DFT results

DFT (r2SCAN) run on NaNi₃O₅ in P2₁/m finished: total magnetic moment per atom = 0.00 μB/atom
r²SCAN+rVV10 run on (010)-oriented CuAu₆Al₂ surface in Fmmm finished: surface energy per unit area = 1.14 J/m²
HSE06+D3 run on stibioclaudetite (SbAsO₃) finished: calculated smallest direct band-gap energy Eg,dir = 4.56 eV, calculated SOC-corrected band gap = 4.43 eV, density = 5.24 g/cm3, energy above the convex hull of competing phases = -13 meV per atom
hybrid DFT (HSE06) run on eulytite (Bi₄Si₃O₁₂) finished: calculated smallest direct band-gap energy Eg,dir = 5.40 eV, calculated SOC-corrected band gap = 4.73 eV; vs experiment: optical gap 4.35 eV (single crystal, transmission cut-off wavelength)
DFT (r2SCAN) run on ScCu₃ in Pm-3m finished: calculated energy gap = 0.00 eV
the study of doping limits (r²SCAN, against HSE06's band edges) run on Ga₂Si₂O₇ in C2/c finished: p-type doping limit above the VBM = 1.46 eV, upper limit of the Fermi level under n-type doping, measured down from the CBM = 0.74 eV
derived from HSE06, and from the study of doping limits (r²SCAN+rVV10, against HSE06's band edges) run on Cs2Cu2TiSe4 in P42/mcm finished: energy difference between the n-type and p-type doping limits = 1.85 eV
DFT (r2SCAN) run on Pt₃Cd in Cmmm finished: atomic volume = 16.0 Å^3/atom
DFT (r2SCAN) run on Pr₁₂Ni₆Ga in Im-3 finished: formation enthalpy = -0.23 eV per atom
DFT (r2SCAN) run on Pd3Sb2P in Cmc21 finished: total magnetic moment per atom = 0.00 μB/atom
DFT (PBEsol) run on ZnHf₄N₃ in P6₃/mmc, F as a dilute alloying solute finished: solution energy of F on the N site = -2.37 eV, heat of solution of fluorine on the nitrogen sublattice at the solubility limit = 2.25 eV, relaxation volume of F on the N site = 4.4 Å3
r²SCAN, against HSE06's band edges run on ZrW2O8 in P213, interstitial Ag finished: depth of the donor charge transition level from the CBM = 0.70 eV, deepest defect level measured from the nearest band edge = 0.98 eV, acceptor ionization energy ΔEA from the valence band edge = 4.48 eV
DFT (r2SCAN) run on (111)-oriented Zr₃Si surface in P4₂/n finished: surface energy per unit area = 1.95 J/m²
HSE06 with spin-orbit coupling run on Ag2HgGeTe3S in P1 finished: calculated energy gap = 0.92 eV
the study of a defect (r²SCAN, against HSE06's band edges) run on Ga7AlP8 in F-43m, Fe on Al's site finished: ΔHf of the defect at EF = E_VBM + Eg/2 in its most favorable growth limit = 1.36 eV, E_form (lowest-energy defect site, midgap EF, growth conditions favouring the defect) = 1.36 eV
r²SCAN+rVV10 run on (211)-oriented AgCu₂SbSe₄ surface in I-4 finished: surface energy per unit area = 0.43 J/m²